First-principles data

Q: What does LDA against the same mixture give for the vanadium technetium boride VTcB$_2$ in I4$_1$md, tetragonal (compare: mixture)?
A: The formation energy with respect to competing phases (LDA) is -17 meV per atom.

Task: estimate the r²SCAN result for the yttrium thorium oxide Y$_2$Th$_2$O$_7$ in R$\bar{3}$m, rhombohedral.
Answer: total magnetic moment per atom 0.00 μB per atom

Q: What does r2SCAN+rVV10 give for the copper palladium bromide Cu$_2$PdBr$_4$ in P4/mcc, tetragonal?
A: The formation enthalpy is -0.34 eV per atom.

Q: What does r²SCAN give for the cesium telluride Cs$_2$Te in Pnma, orthorhombic?
A: The formation enthalpy is -1.24 eV per atom.
As measured, Cs2Te (Pnma) has a formation enthalpy of -361.42 kJ/mol (solution calorimetry).

Task: estimate the r2SCAN+rVV10 result for Br$_2$Cu$_2$O$_8$Pb$_7$ in Cm, monoclinic.
Answer: calculated bandgap 1.00 eV

Task: estimate the r2SCAN+rVV10 result for NaC10 in Cmmm.
Answer: density 2.02 g cm⁻³, E$_{coh}$ per atom 7.09 eV per atom and total DOS at the Fermi energy 0.186 per eV per atom

Q: What does r2SCAN+rVV10 give for Heusler AlCo$_2$Nb?
A: The V/N is 13.0 Å3/atom.

Q: What does r²SCAN give for La2Ti2Sb2O3 in I4/mmm?
A: The V/N is 19.6 Å3/atom.

Task: estimate the HSE06 result for the sodium lithium sulfide NaLiS in P4/nmm, tetragonal.
Answer: total magnetic moment per atom 0.00 μB per atom

Q: What does r2SCAN+rVV10 give for the manganese oxide Mn$_2$O$_3$ in Pbcn, orthorhombic?
A: The V/N is 10.1 Å3/atom.
In the lab, Mn2O3 (Ia-3) shows a volume of 10.45 Å³/atom (diffraction).

Task: estimate the r²SCAN result for the potassium lanthanum antimonide K$_3$LaSb$_2$ in I$\bar{4}$2d, tetragonal.
Answer: total magnetic moment per atom 0.00 μB per atom

Q: What does r²SCAN give for the titanium niobium molybdenum selenide Ti$_3$Nb$_4$Mo$_2$Se in Cmcm, orthorhombic?
A: The formation enthalpy is -0.30 eV per atom.